Compound & Space group & System & Functional & Average volume per atom [Å^3/atom] & measured \\
\hline
monoclinic Nb3VSe10 & Pm & (001) in-plane biaxial strain of -1% & BEEF-vdW & 28.1 & - \\
hematite (ferric oxide) & - & at a pressure of 2.5 GPa & MACE-MPA-0 (machine-learned potential) & 10.7 & Fe2O3 (R-3c) at ambient pressure: volume 10.09 Å³/atom (diffraction) \\
orthorhombic Sr2Cu2O5 & Pbam & uniaxial strain ε = -1% along [001] & r2SCAN & 12.2 & - \\
FeNi5 & P4/mmm & +3% biaxial strain in the (001) plane & PET-OMat-S (machine-learned potential) & 11.2 & - \\